formula & space group & system & measured & functional & remark & result \\
\hline
AlInN$_{2}$ & Pmn2$_{1}$, No. 31 & neutral antisite In on the Al sublattice (site 2 of 2), supercell of 32 atoms & Al0.5In0.5N (alloy, wurtzite, P63mc): optical gap = 2.56 eV (film, sputtered on sapphire, degenerate n-type 10^20-10^21 cm-3, Burstein-Moss shifted) & DD-RSH-CAM & - & calculated maximum gap around the Fermi energy 2.576 eV; calculated HOMO-LUMO gap 2.576 eV \\
hexagonal perovskite barium nickelate & - & Re substituting for Ni (Re$_{\mathrm{Ni}}$), 1 of 6 replaced & - & HISS & - & calculated maximum gap around the Fermi energy 2.116 eV; calculated HOMO-LUMO gap 0.000 eV; net μ$_{spin}$ per cell 3 μB; largest local magnetic moment (spin contribution) 1.456 μB \\
spinel Mg$_{2}$GeO$_{4}$ & - & - & Mg2GeO4 (spinel, Fd-3m): optical gap = 5.1 eV (film, spectroscopic ellipsometry) & vdW-DF3-opt1 & - & calculated maximum gap around the Fermi energy 3.328 eV; calculated HOMO-LUMO gap 3.328 eV \\
HgCdSeTe & P1, No. 1 & - & - & hybrid DFT (HSE06) & - & calculated maximum gap around the Fermi energy 0.472 eV; calculated HOMO-LUMO gap 0.472 eV \\
Th$_{3}$N$_{4}$ & R$\bar{3}$m, No. 166 & - & band gap = 1.7 eV & SOGGA & - & calculated maximum gap around the Fermi energy 1.268 eV; calculated HOMO-LUMO gap 1.268 eV \\
ZnCa$_{2}$BaSe$_{4}$ & Cmcm, No. 63 & neutral antisite Ca on the Zn sublattice, supercell of 32 atoms & - & hybrid DFT (HSE06) & - & calculated maximum gap around the Fermi energy 2.724 eV; calculated HOMO-LUMO gap 2.724 eV \\
NbLi$_{7}$O$_{6}$ & R3, No. 146 & neutral Nb self-interstitial, supercell of 28 atoms & - & DFT (r2SCAN) & - & calculated maximum gap around the Fermi energy 2.598 eV; calculated HOMO-LUMO gap 0.374 eV \\
WBaO$_{4}$ & P2$_{1}$/m, No. 11 & Se replacing O (site 2 of 3), substitution level 1/16 & - & DD-r²SCANH & - & calculated maximum gap around the Fermi energy 3.932 eV; calculated HOMO-LUMO gap 3.932 eV \\
Ti$_{3}$La$_{4}$O$_{12}$ & R$\bar{3}$, No. 148 & Sc replacing Ti (site 2 of 2), substitution level 1/6 & undoped Ti3La4O12 (R-3): band gap = 3.9 eV (powder, diffuse reflectance) & hybrid DFT (HSE06) & - & calculated maximum gap around the Fermi energy 4.095 eV; calculated HOMO-LUMO gap 0.000 eV; net μ$_{spin}$ per cell 1 μB; largest local magnetic moment (spin contribution) 0.268 μB \\
GaZn$_{2}$NO$_{2}$ & Cmc2$_{1}$, No. 36 & Cd replacing Ga, substitution level 1/6 & - & hybrid DFT (HSE06) & - & calculated maximum gap around the Fermi energy 1.004 eV; calculated HOMO-LUMO gap 0.830 eV; net μ$_{spin}$ per cell 1 μB; largest local magnetic moment (spin contribution) 0.366 μB \\
SeO2 & Pmc21 & P substituting for Se (site 2 of 2), 1 in 8 & - & HSE06+D3 & - & calculated maximum gap around the Fermi energy 3.211 eV; calculated HOMO-LUMO gap 3.211 eV; net μ$_{spin}$ per cell 1 μB; largest local magnetic moment (spin contribution) 0.287 μB \\
Sr$_{4}$SSe$_{3}$ & P2/c, No. 13 & - & - & evGW0@r²SCAN & - & calculated maximum gap around the Fermi energy 3.713 eV; calculated HOMO-LUMO gap 3.713 eV \\
CrY$_{3}$BeS$_{7}$ & P6$_{3}$, No. 173 & Br replacing S (site 2 of 3), substitution level 1/14 & - & hybrid DFT (HSE06) & not the ground state; doubtful & calculated maximum gap around the Fermi energy 1.689 eV \\
BiCd$_{2}$YO$_{6}$ & R3, No. 146 & - & - & hybrid DFT (HSE06) & doubtful & calculated maximum gap around the Fermi energy 2.592 eV \\
LaKGeSe$_{4}$ & P2$_{1}$, No. 4 & neutral missing Se atom (site 2 of 4), supercell of 28 atoms & - & r²SCANh & - & calculated maximum gap around the Fermi energy 2.490 eV; calculated HOMO-LUMO gap 2.490 eV \\
In$_{5}$RbS$_{8}$ & C2/m, No. 12 & P replacing S (site 4 of 4), substitution level 1/16 & - & hybrid DFT (HSE06) & doubtful & calculated maximum gap around the Fermi energy 1.078 eV \\